First-principles data

Q: What does r²SCAN give for Fe2Co3Ga (P-3m1)?
A: The largest local moment is 3.04 μ_B, the volume magnetization μ$_{0M}$ is 1.70 T, the absolute value of the spin polarization at E$_{F}$ is 68 % and the FM stabilisation energy against the most favourable competing order is 108 meV per magnetic atom.

Q: What does r²SCAN give for Li$_{15}$MnO$_{7}$N (Pm, no. 6)?
A: The largest local moment is 3.70 μ_B, the volume magnetization μ$_{0M}$ is 0.00 T and the FM stabilisation energy against the most favourable competing order is -8 meV per magnetic atom.

Task: estimate the r²SCAN+U result for Ba2CoMoO6 (Fm-3m).
Answer: largest local moment 2.64 μ_B, volume magnetization μ$_{0M}$ 0.00 T and FM stabilisation energy against the most favourable competing order -9 meV per magnetic atom
Experiment gives it an ordered moment of 2 μB (for Co, 4 K, neutron diffraction).

Q: What does r²SCAN give for Ni2RuRe3O11F (Pmma)?
A: The largest local moment is 1.56 μ_B, the volume magnetization μ$_{0M}$ is 0.12 T and the absolute value of the spin polarization at E$_{F}$ is 100 %.

Q: What does HSE06 give for GaCrRh$_{2}$O$_{6}$ (C2/c, no. 15)?
A: The largest local moment is 2.44 μ_B, the volume magnetization μ$_{0M}$ is 0.00 T and the FM stabilisation energy against the most favourable competing order is -29 meV per magnetic atom.

Q: What does r²SCAN give for VMoAl$_{3}$Si (C2, no. 5)?
A: The largest local moment is 1.53 μ_B, the volume magnetization μ$_{0M}$ is 0.00 T, the absolute value of the spin polarization at E$_{F}$ is 0.00 % and the FM stabilisation energy against the most favourable competing order is -102 meV per magnetic atom.

Q: What does r²SCAN give for Co8Pt16BP3 (Pmm2)?
A: The largest local moment is 2.34 μ_B, the volume magnetization μ$_{0M}$ is 0.55 T, the absolute value of the spin polarization at E$_{F}$ is 31 % and the FM stabilisation energy against the most favourable competing order is 8 meV per magnetic atom.

Q: What does r²SCAN give for Y$_{2}$Co$_{2}$NiSi (Cmcm, no. 63)?
A: The largest local moment is 1.38 μ_B, the volume magnetization μ$_{0M}$ is 0.00 T, the absolute value of the spin polarization at E$_{F}$ is 0.00 % and the FM stabilisation energy against the most favourable competing order is -19 meV per magnetic atom.

Task: estimate the r²SCAN result for Mn3MoN4 (I-42m).
Answer: largest local moment 3.60 μ_B, volume magnetization μ$_{0M}$ 0.00 T and FM stabilisation energy against the most favourable competing order -388 meV per magnetic atom

Task: estimate the r²SCAN result for FeCo2Ni2 (I4/mmm).
Answer: largest local moment 2.97 μ_B, volume magnetization μ$_{0M}$ 1.72 T, absolute value of the spin polarization at E$_{F}$ 51 % and FM stabilisation energy against the most favourable competing order 87 meV per magnetic atom

Task: estimate the r²SCAN+rVV10 result for MoSb$_{12}$As$_{11}$Te$_{35}$I (Pm, no. 6) (remark: the magnetic order is undecided).
Answer: largest local moment 1.94 μ_B, volume magnetization μ$_{0M}$ 0.02 T, absolute value of the spin polarization at E$_{F}$ 12 % and FM stabilisation energy against the most favourable competing order 0.0 meV per magnetic atom

Task: estimate the r²SCAN result for Zr3Co4Ge2Si2 (Immm).
Answer: largest local moment 1.07 μ_B, volume magnetization μ$_{0M}$ 0.00 T, absolute value of the spin polarization at E$_{F}$ 0.00 % and FM stabilisation energy against the most favourable competing order -21 meV per magnetic atom

Q: What does r²SCAN give for Co$_{9}$Ga$_{8}$Sn$_{2}$ (P4/mmm, no. 123) (remark: the magnetic order is undecided)?
A: The largest local moment is 0.87 μ_B, the volume magnetization μ$_{0M}$ is 0.04 T, the absolute value of the spin polarization at E$_{F}$ is 11 % and the FM stabilisation energy against the most favourable competing order is -36.5 meV per magnetic atom.

Q: What does r²SCAN give for Sc5O2 (C2/c)?
A: The largest local moment is 0.27 μ_B, the volume magnetization μ$_{0M}$ is 0.00 T and the absolute value of the spin polarization at E$_{F}$ is 0.00 %.

Task: estimate the r²SCAN+rVV10 result for Pb$_{15}$GdAsS$_{15}$ (R-3m, no. 166) (remark: the magnetic order is undecided).
Answer: largest local moment 6.98 μ_B, volume magnetization μ$_{0M}$ 0.10 T and FM stabilisation energy against the most favourable competing order -2 meV per magnetic atom

Task: estimate the HSE06 result for LuV$_{2}$O$_{6}$ (P-1, no. 2).
Answer: largest local moment 0.72 μ_B, volume magnetization μ$_{0M}$ 0.00 T and FM stabilisation energy against the most favourable competing order -5.3 meV per magnetic atom

Task: estimate the r²SCAN result for IrVO$_{4}$ (Cmmm, no. 65) (remark: the magnetic order is undecided).
Answer: largest local moment 0.80 μ_B, volume magnetization μ$_{0M}$ 0.13 T, absolute value of the spin polarization at E$_{F}$ 32 % and FM stabilisation energy against the most favourable competing order 1 meV per magnetic atom

Task: estimate the r²SCAN result for MgNiGeO$_{4}$ (Imma, no. 74).
Answer: largest local moment 1.64 μ_B, volume magnetization μ$_{0M}$ 0.00 T and FM stabilisation energy against the most favourable competing order -12 meV per magnetic atom

Task: estimate the r²SCAN result for FeCo$_{4}$Ni$_{5}$ (Cmmm, no. 65).
Answer: largest local moment 3.16 μ_B, volume magnetization μ$_{0M}$ 1.52 T, absolute value of the spin polarization at E$_{F}$ 66 % and FM stabilisation energy against the most favourable competing order 76 meV per magnetic atom

Task: estimate the HSE06+D3 result for Ru$_{5}$Os$_{3}$PdPt (R-3m, no. 166).
Answer: largest local moment 0.40 μ_B and volume magnetization μ$_{0M}$ 0.07 T

Q: What does r²SCAN give for Ba$_{3}$CaIr$_{2}$O$_{9}$ (P6$_{3}$/mmc, no. 194)?
A: The largest local moment is 0.34 μ_B, the volume magnetization μ$_{0M}$ is 0.00 T, the absolute value of the spin polarization at E$_{F}$ is 0.00 % and the FM stabilisation energy against the most favourable competing order is -12 meV per magnetic atom.

Q: What does r²SCAN give for Co$_{24}$Al$_{5}$ (I-43m, no. 217)?
A: The largest local moment is 1.87 μ_B, the volume magnetization μ$_{0M}$ is 1.46 T, the absolute value of the spin polarization at E$_{F}$ is 61 % and the FM stabilisation energy against the most favourable competing order is 176 meV per magnetic atom.

Task: estimate the r²SCAN result for V$_{4}$Mn$_{3}$Al (Im-3m, no. 229).
Answer: largest local moment 2.86 μ_B, volume magnetization μ$_{0M}$ 0.09 T and absolute value of the spin polarization at E$_{F}$ 49 %

Q: What does r²SCAN+rVV10 give for Ac$_{2}$TeSe (P4/mmm, no. 123)?
A: The largest local moment is 0.27 μ_B, the volume magnetization μ$_{0M}$ is 0.13 T, the absolute value of the spin polarization at E$_{F}$ is 2 % and the FM stabilisation energy against the most favourable competing order is 6 meV per magnetic atom.